intermetallic CaMgY2(110) in P4/mmm, 5.3 Å film | DFT-HSE06 | theoretical band gap 0.00 eV
palladium copper germanide Pd6Cu5Ge in Cmmm | DFT-HSE06 | theoretical band gap 0.00 eV
wolframite-type MgMoO4(010), 5.7 Å film | HISS | theoretical band gap 5.52 eV [measured: MgMoO4 (C2/m): optical gap = 4.97 eV (the energy at which the edge's Urbach tails converge, from 100 to 500 K, by optical absorption, on a single crystal)]
La3P2S in P-3m1 | DFT-HSE06 | theoretical band gap 0.00 eV
intermetallic SrPd2Al(010) in Pmmn, 6.9 Å film | DFT-HSE06 | theoretical band gap 0.00 eV
FeCo6Pd in P3m1, (11-20) surface, 6.3 Å film | HSE12 | theoretical band gap 0.00 eV
niobium platinum germanide NbPtGe in Pnma, (010) face, 7.9 Å film | DFT-r2SCAN | theoretical band gap 0.00 eV [measured: bulk NbPtGe (Pnma): band gap = 0 eV (metallic, no gap)]
Ba2MgSeO6(110) in Fm-3m, 11.2 Å film | DFT-HSE06 | theoretical band gap 2.71 eV
intermetallic Hf6ZrTi2 in P6/mmm | DFT-PBEsol | theoretical band gap 0.00 eV
Y3Se2S2(001) in C2/m, 20.4 Å film | BEEF-vdW | theoretical band gap 0.00 eV
lead cadmium zinc selenide PbCd2ZnSe4 in Cm, (010) face, 4.2 Å film | DFT-HSE06 | theoretical band gap 3.22 eV
FeWO4Cl in P4/nmm | DFT-HSE06 (remark: not the ground state; doubtful: the k-points may have missed a band edge, or a crossing of bands) | theoretical band gap 3.25 eV
Sc4Se3S3 in C2/m | HSE03 | theoretical band gap 1.99 eV
intermetallic Cu2In(001) in Cmcm, 10.7 Å film | r2SCAN+D4 | theoretical band gap 0.00 eV
Sn2TeSe6 in C2/m | TASK | theoretical band gap 0.73 eV
rubidium lithium chloride RbLiCl2 in P4/nmm | DFT-r2SCAN | theoretical band gap 5.65 eV